With HSE, we obtain for hexagonal Ti₆InSn (#187) a near-Fermi-level density of states (DOS, window half-width ≈ 0.2 eV) of 0.521 states/eV per atom. With r2SCAN+rVV10, we obtain for Ca2ICl3 (Cm) a theoretical smallest valence-to-conduction band gap at the same k-point of 4.565 eV. Calculations on zinc-blende GaN with GGA-PBEsol yield a Hill shear modulus of 106.9 GPa, an aggregate Young's modulus Y (VRH) of 269.7 GPa, an energy difference ΔE with respect to the wurtzite phase of 5.84 meV atom⁻¹, a Hill-averaged Poisson ratio of 0.261 and a theoretical Vickers hardness (H_v, empirical model) of 16.14 GPa. Experiment gives GaN (F-43m) a Knoop hardness of 1830 kgf/mm² (zincblende). Experiment gives GaN (F-43m) a Young's modulus of 293 GPa (film, Berkovich nanoindentation). Experiment gives GaN (P63mc) a shear modulus of 123 GPa (isotropic average of measured elastic constants) and a Poisson's ratio of 0.18 (single crystal, 298 K). With CAM-B3LYP, we obtain for orthorhombic NaCa₂TaO₅ (#71) (remark: without LO-TO splitting) a highest Γ-point phonon frequency of 777 cm⁻¹.